Calculations on K₂PdS₂ in Cmc2₁ with HSE06 yield a calculated smallest direct gap of 2.735 eV. Calculations on ordered Mo₃Sb₀.₅As₀.₅ in Pm3̄ with r2SCAN yield a calculated band gap of 0.00 eV. With HSE06, we obtain for a neutral O self-interstitial (Oᵢ) in ordered Mg₀.₁₂₅Cd₀.₂₅Zn₀.₆₂₅O in Pm (cell size N_atoms = 32) a maximum displacement of a host atom from its unrelaxed position of 0.943 Å. With PBEsol, we obtain for a Bi₂OSc₄(100) slab in I4/mmm (slab thickness = 10.7 Å) a workfunction of 3.34 eV. With r2SCAN, we obtain for a CrIrTiZn(110) slab in F4̄3m (slab thickness = 10.7 Å) (remark: doubtful) a workfunction of 4.56 eV. With r2SCAN, we obtain for the neutral Ge vacancy (VGe) in hafnium germanate in Cmmm (24-site supercell, all Δμ = 0 relative to the elemental phases) a formation energy E_f of 11.34 eV. With HSE06@PBE, we obtain for MgPbSSe in P6̄m2 a calculated band gap of 1.17 eV. With HSE06, we obtain for Ir₅Ru₄ in I4/mmm a density of states N(E) averaged over approximately EF ± 0.2 eV of 0.712 states/eV per atom. Calculations on Ti2V4Co5Ir in Imm2 with PBEsol yield a density of 8.772 g/cm^3, an average distance from each atom to its closest neighbor of 2.491 Å, a lattice parameter along the a axis of 4.125 Å, a b of 12.39 Å, a c of 5.827 Å and an average distance d_avg from Ti to the 14 nearest atoms of 2.697 Å. With PBEsol+U+SOC, we obtain for CrAsS4 in C2/m a CBM effective mass of 0.57 m₀. Calculations on a HfKO₃(110) slab in C2/c (slab thickness = 7.7 Å) with rMS-RPBEl yield an ionisation energy of 3.96 eV. With r²SCAN+rVV10, we obtain for a neutral Nb-on-Al antisite defect (NbAl) (next to 4 Al, 2 Nb and 6 Ti) in Al₃Co₂NbTi₂ in Pmm2 (32-site supercell, all Δμ = 0 relative to the elemental phases) (remark: doubtful: it includes the strain energy of another functional's geometry) a formation energy E_f of 0.64 eV. Calculations on ordered PtSn₀.₇₅Ge₀.₂₅Se in P1 with rMS-RPBEl (remark: doubtful: it includes the strain energy of another functional's geometry) yield a mixing energy relative to PtSnSe and PtGeSe in the Pca21 structure of 16.37 meV/atom. With HSE12s, we obtain for Ca₂Cu₄PSi₃ in P4mm a density of states N(E) averaged over approximately EF ± 0.4 eV of 0.202 states/eV per atom. Calculations on indium phosphide in P4₂/mnm with PBEsol yield a V/N of 26.8 A^3/atom. Measurements on InP (F-43m) find a volume of 25.03 Å³/atom (diffraction). Calculations on a CoFeNi(001) slab in Pnma (slab thickness = 14.9 Å) with r2SCAN (remark: doubtful: the cells may differ in a second way, such as a distortion that only some of them made, so their differences needn't come from the stated change) yield a γ_surf of 2.09 J/m². With r²SCAN+rVV10, we obtain for V substituting for Te in Sc2MnTeO8 in Cmmm (1 in 4) a substitutional energy of -2.38 eV. Calculations on I substituting for Te (site 1 of 7) in Bi3Sb3S2Te7 in P1 (1 in 14) with HSE06+D3(BJ) (remark: doubtful: it includes the strain energy of another functional's geometry) yield a substitutional energy of -0.06 eV. Calculations on an ordered Ge₀.₅Si₀.₅O₂(010) slab in Cmmm (slab thickness = 12.3 Å) with r²SCAN+D3(BJ)-ATM yield an electron affinity (EA) of 4.95 eV. Calculations on I-site Se (SeI) (site 3 of 4) in cesium tetraiodomercurate in P2₁ (sublattice concentration 1/16) with DSH yield a calculated energy separation between the highest filled and lowest empty states of 2.723 eV, a total spin magnetic moment of the cell of 1 μ_B and a largest atomic spin magnetic moment of 0.575 μ_B. Calculations on a (100) slab of strontium peroxide (approximately 10 Å thick) with r2SCAN yield a calculated smallest direct gap of 2.985 eV. With SOGGA, we obtain for ordered Au₂C₃Se₂.₅S₀.₅ in P1 (remark: doubtful: it includes the strain energy of another functional's geometry) an E_form of 0.26 eV per atom. With LDA, we obtain for a S₂TeZn₃(100) slab in Imm2 (slab thickness = 9.9 Å) an ionisation energy of 5.91 eV. With r2SCAN, we obtain for As-site Si (SiAs) (next to 3 Al and 1 In) in ordered In₀.₅Al₀.₅P₀.₇₅As₀.₂₅ in R3m (sublattice concentration 1/6) a lattice parameter along the a axis of 4.047 Å, a c of 79.99 Å, an average distance from the dopant site to its 4 nearest neighbors of 2.471 Å and a change in cell volume per atom of -0.017 %.